Simulation summary

With PET-OMat-S (machine-learned potential), we obtain for the gold copper antimonide AuCu4Sb (No. 216) an atomic volume of 14.8 A^3/atom.
With PET-MAD-S 1.6+D3(BJ) (machine-learned potential), we obtain for InGa5P3Sb3 (P3m1) (at 2 GPa) an atomic volume of 24.1 A^3/atom.
With MS2, we obtain for wurtzite Si0.5Ge0.5 (at 6 gigapascals) an atomic volume of 20.1 A^3/atom.
Calculations on NiCuAl intermetallic (No. 44) with PET-OMat-S (machine-learned potential) yield an atomic volume of 12.1 A^3/atom.
Calculations on MgHfZrPd intermetallic (No. 99) with LDA yield an atomic volume of 18.8 A^3/atom.
With rev-vdW-DF2, we obtain for the gallium selenide GaSe (No. 194) an atomic volume of 25.2 A^3/atom. As measured, GaSe (P-6m2) has a volume of 24.14 Å³/atom (diffraction).
With PET-OMAD-S (machine-learned potential), we obtain for ordered AlP0.875As0.125 (No. 160) an atomic volume of 20.8 A^3/atom.
Calculations on Ta4Nb3 intermetallic (No. 191) with MACE-MPA-0 (machine-learned potential) yield an atomic volume of 18.8 A^3/atom.
Calculations on Na2HgBi intermetallic (No. 63) with HSE06 yield an atomic volume of 29.0 A^3/atom.
With PBEsol, we obtain for AlIn3NSb3 (No. 38) an atomic volume of 27.6 A^3/atom.
Calculations on the niobium copper carbide Nb2CuC (No. 166) with HSE06 yield an atomic volume of 13.9 A^3/atom.
Calculations on Zr6NiGa2 intermetallic (No. 189) (at 4 gigapascals) with PET-MAD-S 1.6 (machine-learned potential) yield an atomic volume of 19.2 A^3/atom.
Calculations on the rubidium magnesium arsenide RbMg4As3 (No. 123) with PBEsol yield an atomic volume of 25.7 A^3/atom.
With PET-OMat-S (machine-learned potential), we obtain for the hafnium chromium nitride Hf2CrN (No. 164) an atomic volume of 15.4 A^3/atom.
Calculations on the cesium zinc fluoride Cs2ZnF5 (No. 123) ((001)-plane biaxial strain: -1%) with MACE-MPA-0 (machine-learned potential) yield an atomic volume of 24.5 A^3/atom.
Calculations on N (No. 71) (at 4.5 gigapascals) with r²SCAN+D3(BJ) yield an atomic volume of 13.9 A^3/atom.
Calculations on Rb3KBr4F4 (No. 38) with SevenNet-l3i5 (machine-learned potential) yield an atomic volume of 27.9 A^3/atom.
Calculations on AlCd (P-6m2) (3 + 3 superlattice) with PBEsol yield an atomic volume of 19.0 A^3/atom.
Calculations on the magnesium yttrium copper arsenide MgYCuAs2 (No. 8) with HSE12+SOC yield an atomic volume of 20.7 A^3/atom.
With r2SCAN, we obtain for Au2Pd2Sr2Si3Ge (No. 5) an atomic volume of 19.5 A^3/atom.
Calculations on Y3Au2Ga intermetallic (No. 123) with PBEsol yield an atomic volume of 22.3 A^3/atom.
Calculations on RbCd4P2Bi (No. 166) with PBEsol yield an atomic volume of 27.3 A^3/atom.
With r2SCAN, we obtain for GaAsS3Se (P1) an atomic volume of 25.2 A^3/atom.
With LDA, we obtain for the tin mercury sulfide SnHg3S4 (No. 215) an atomic volume of 26.8 A^3/atom.
With PET-MAD-S 1.6 (machine-learned potential), we obtain for ordered CuS0.5Te0.5 (No. 122) an atomic volume of 20.8 A^3/atom.
With PET-OMat-S (machine-learned potential), we obtain for the chromium cobalt germanide CrCoGe (No. 194) an atomic volume of 12.2 A^3/atom. In experiments on it, the volume is 12.43 Å³/atom (300 K, diffraction).
With PET-OMat-S (machine-learned potential), we obtain for SrCuAl2Si (C2) an atomic volume of 19.6 A^3/atom.
Calculations on In2Zr2Sc4ON (No. 139) with HSE06 yield an atomic volume of 17.7 A^3/atom.
Calculations on YLa2Ga3 intermetallic (No. 123) with PBEsol yield an atomic volume of 24.3 A^3/atom.
With HSE06, we obtain for Ga2Al4N5P (P3m1) (+0.75% biaxial strain in the (11-20) plane) an atomic volume of 12.1 A^3/atom.
Calculations on rock-salt MgSe (Fm-3m) (-1.2% uniaxial strain along [001]) with PBEsol+D3 yield an atomic volume of 20.1 A^3/atom.
Calculations on the barium lanthanum tantalum oxide Ba2LaTaO6 (No. 148) with HSE06 yield an atomic volume of 16.1 A^3/atom.